First-principles data

Crystal; Symmetry; System; Theory; Result; experiment
Rb2MgIBr3; Immm, No. 71; at 1.5 GPa; DFT-r2SCAN; "cell length a 5.218 Å; cell length b 5.588 Å; c-axis length 16.80 Å; mass per unit volume 3.810 g/cc; mean nearest-neighbor separation 2.843 Å"; -
Cd6S2SeTe3; Cm; -1% biaxial strain in the (001) plane; DFT-r2SCAN; "cell length a 14.54 Å; cell length b 4.398 Å; c-axis length 12.59 Å; mass per unit volume 5.461 g/cc; mean nearest-neighbor separation 2.648 Å; distance from tellurium to the closest atom in its first coordination shell 2.784 Å"; -
strontium lead tin oxide (Sr3PbSn2O9); P-3m1, No. 164; -; DFT-r2SCAN; "cell length a 5.827 Å; c-axis length 7.144 Å; mass per unit volume 6.731 g/cc; mean nearest-neighbor separation 2.214 Å"; -
C4H12CdI2N4O4; Fdd2, No. 43; -; rVV10; "cell length a 12.83 Å; cell length b 25.72 Å; c-axis length 8.343 Å; mass per unit volume 2.637 g/cc; mean nearest-neighbor separation 1.253 Å"; a = 12.889, b = 26.361, c = 8.27 Å (crystal structure refinement, on the paper's own axes)
gadolinium cobalt lead silicide (GdCoPbSi2); Aem2, No. 39; -; DFT-PBEsol; "cell length a 6.287 Å; cell length b 6.090 Å; c-axis length 9.685 Å; mass per unit volume 8.591 g/cc; mean nearest-neighbor separation 2.406 Å; distance from gadolinium to the closest atom in its first coordination shell 2.889 Å"; -
Cu4BeZnGe2Se6Te2; Pm, No. 6; +0.8% biaxial strain in the (001) plane; DFT-r2SCAN; "cell length a 7.001 Å; cell length b 7.939 Å; c-axis length 6.941 Å; mass per unit volume 5.525 g/cc; mean nearest-neighbor separation 2.401 Å; distance from copper to the closest atom in its first coordination shell 2.403 Å"; -
NbMo3Se6Te2; P3m1, No. 156; -; r2SCAN+D3(BJ); "cell length a 3.398 Å; c-axis length 26.40 Å; mass per unit volume 6.980 g/cc; mean nearest-neighbor separation 2.579 Å; distance from molybdenum to the closest atom in its first coordination shell 2.534 Å; longest center-to-vertex distance in the Mo coordination polyhedron 2.706 Å"; -
intermetallic Ta4Nb7; P-1, No. 2; -; DFT-r2SCAN; "cell length a 2.869 Å; cell length b 7.189 Å; c-axis length 9.769 Å; mass per unit volume 11.50 g/cc; mean nearest-neighbor separation 2.839 Å; distance from niobium to the closest atom in its first coordination shell 2.830 Å"; -
Co7Ag; P-6m2; +1.2% uniaxial strain along [11-20]; DFT-PBEsol; "cell length a 5.045 Å; c-axis length 4.029 Å; mass per unit volume 9.650 g/cc; mean nearest-neighbor separation 2.446 Å; distance from silver to the closest atom in its first coordination shell 2.519 Å; longest center-to-vertex distance in the Ag coordination polyhedron 2.554 Å"; -
NbO2 (niobium(IV) oxide); I4_1/amd, No. 141; -; DFT-r2SCAN; "cell length a 4.013 Å; c-axis length 8.805 Å; mass per unit volume 5.852 g/cc; mean nearest-neighbor separation 2.007 Å; distance from niobium to the closest atom in its first coordination shell 2.007 Å; longest center-to-vertex distance in the Nb coordination polyhedron 2.152 Å"; NbO2 (I41/a): density 5.9 g/cm³ (single crystal, 293 K)
beryllium zinc telluride (BeZnTe2); Pm, No. 6; -; DFT-r2SCAN; "cell length a 6.846 Å; cell length b 8.300 Å; c-axis length 7.184 Å; mass per unit volume 5.363 g/cc; mean nearest-neighbor separation 2.498 Å; ∠(a, c) of the conventional cell 90.01 °"; -
nickel tantalum fluoride (NiTa2F12); P-1, No. 2; -; r2SCAN+rVV10; "cell length a 4.928 Å; cell length b 5.335 Å; c-axis length 8.636 Å; mass per unit volume 5.570 g/cc; mean nearest-neighbor separation 1.908 Å"; -